Computed values

crystal & space group & system & functional & cell volume per atom [Å³/atom] & experiment \\
\hline
AlNi2 & I4/mmm & - & r2SCAN meta-GGA & 11 & - \\
Ba2ZrPbO6 & I4/m & - & r2SCAN+rVV10 & 15 & - \\
In3GaSe2S2 & R3m & biaxially strained by +2% in the (0001) plane & PET-OMat-S+D3(BJ) (machine-learned potential) & 27 & - \\
HfPd2Cu & I4/mmm & - & PET-OMat-S (machine-learned potential) & 16 & - \\
Ag6AsPS8 & Pm & -1.6% axial strain in the [100] direction & DFT (PBEsol) & 21 & - \\
GaBiS & C2/m & - & rVV10 & 28 & - \\
Ag2O & Fm-3m & - & optB88-vdW & 16 & Ag2O (Pn-3m): volume 17.50 Å³/atom (diffraction) \\
Y3RuNi2 & P4/mmm & - & r2SCAN meta-GGA & 19 & - \\
AuCd2Ga & R3m & - & r2SCAN+SOC & 22 & - \\
InGa3N4 & P-4m2 & +1.5% axial strain in the [100] direction & PET-OMat-S+D3(BJ) (machine-learned potential) & 13 & - \\
Mg2ZnCdPt2O8 & Imm2 & - & r2SCAN+D3(BJ)-ATM & 12 & - \\
CsH2I & Pmmn & biaxially strained by +0.8% in the (001) plane & DFT-LDA & 28 & - \\
LaIr2SiAs & I4mm & - & r2SCAN+SOC & 18 & - \\
LiInTe2 & P-3m1 & +1.5% axial strain in the [11-20] direction & PET-OMat-S (machine-learned potential) & 28 & - \\
Ti2Mo2C3N & Cmmm & - & HSE12s & 10 & - \\
Nb3Mo2WRu3Ni3 & P-1 & - & r2SCAN meta-GGA & 14 & - \\